DFT results

With DFT-r2SCAN, we obtain for Sr2ThSi4O12 (P4/nbm, #125) a calculated band-gap energy of 5.29 eV.
Calculations on cubic double perovskite Ba2CaOsO6 with DFT-PBEsol yield a calculated band-gap energy of 0.00 eV.
Calculations on potassium gallium tin oxide (KGa9Sn2O16) (R-3m, #166) with DFT-r2SCAN yield a calculated band-gap energy of 2.64 eV.
Calculations on Ni2GaSi3H (Aem2, #39) (ISPIN = 1) with DFT-r2SCAN yield a calculated band-gap energy of 0.00 eV.
With G0W0 with spin-orbit coupling, we obtain for Cd3Zn2TeSe4 (Imm2, #44) a calculated band-gap energy of 1.49 eV.
With DFT-HSE06, we obtain for thallium strontium oxide (Tl4Sr3O5) (P2_1/m, #11) a calculated band-gap energy of 2.66 eV.
With DFT-HSE06, we obtain for MgCdZn2Be4Te8 (P-4) a calculated band-gap energy of 2.86 eV.
With DFT-r2SCAN, we obtain for La4NiCd (F-43m) a calculated band-gap energy of 0.00 eV.
Calculations on I-copper tungsten selenide with DFT-HSE06 yield a calculated band-gap energy of 1.96 eV.
With r2SCAN+rVV10, we obtain for cesium bismuth sulfide (Cs3BiS3) (P2_13, #198) a calculated band-gap energy of 2.72 eV.
Calculations on Cs3V13O28F12 (I-43m) with DFT-HSE06 yield a calculated band-gap energy of 3.83 eV.
Calculations on Zn12Sn12BiAs6P17 (P1, #1) with r2SCANh yield a calculated band-gap energy of 1.31 eV.
Calculations on Cd6ZnSb2Te4 (C2/c, #15) with G0W0 with spin-orbit coupling yield a calculated band-gap energy of 0.80 eV.
Calculations on lithium calcium zirconium nitride (Li2CaZr2N4) (R-3m, #166) with DFT-HSE06 yield a calculated band-gap energy of 1.98 eV.
With DFT-HSE06, we obtain for HfSe2Cl2 (C2/m, #12) a calculated band-gap energy of 1.59 eV.
Calculations on full-Heusler Fe2TaAl (Fm-3m) (start: r²SCAN) with GW (G₀W₀@r2SCAN) yield a calculated band-gap energy of 0.52 eV.
Experimentally, Zr3N4 (Pnma) has a band gap of 1.8 eV (optical absorption). Calculations on orthorhombic trizirconium tetranitride with DFT-r2SCAN yield a calculated band-gap energy of 0.19 eV.
With HSEsol, we obtain for Ba24In15SbP32 (P1) a calculated band-gap energy of 1.44 eV.
With DFT-r2SCAN, we obtain for potassium tungsten oxide (K4WO5) (I4, #79) a calculated band-gap energy of 3.93 eV.
Calculations on GeSi19C20 (Pm, #6) with DFT-HSE06 yield a calculated band-gap energy of 3.06 eV.
Calculations on Th2ZrN4 (Pbam) with DFT-HSE06 yield a calculated band-gap energy of 1.20 eV.
As measured, LiCuVO4 (Imma) has an optical gap of 2.15 eV (single crystal, along b, ellipsometry on cooling). Calculations on LiCuVO4 (lithium copper vanadate) (Imma, #74) with DFT-r2SCAN yield a calculated band-gap energy of 1.08 eV.
Calculations on the Mn-Fe-Os compound MnFeOs2 (Cmcm, #63) with DFT-r2SCAN yield a calculated band-gap energy of 0.00 eV.
Calculations on Ag7MnTiV7O8F32 (P1) with DFT-r2SCAN yield a calculated band-gap energy of 1.07 eV.
Calculations on rubidium thorium oxide (Rb2ThO3) (Immm, #71) with DFT-HSE06 yield a calculated band-gap energy of 4.02 eV.
Calculations on Y5Pd2Cu2 (I4/mmm) with DFT-r2SCAN yield a calculated band-gap energy of 0.00 eV.
Calculations on CsSe4S5 (P-1, #2) with DFT-HSE06 yield a calculated band-gap energy of 1.98 eV.
With DFT-HSE06, we obtain for PbBi3Ge5O14(AsO4) (P1) a calculated band-gap energy of 3.16 eV.
Calculations on scandium aluminum nitride (ScAl3N4) (I-42m, #121) with DFT-HSE06 yield a calculated band-gap energy of 4.09 eV.
Calculations on LaSb3S6 (P21/c) with DFT-HSE06 yield a calculated band-gap energy of 2.28 eV.
With HSEsol, we obtain for barium cadmium zinc selenide (BaCd18Zn17Se36) (I-42m, #121) a calculated band-gap energy of 1.78 eV.
With r2SCANh, we obtain for yttrium aluminum niobium nitride (Y7Al16NbN24) (Pm, #6) a calculated band-gap energy of 1.33 eV.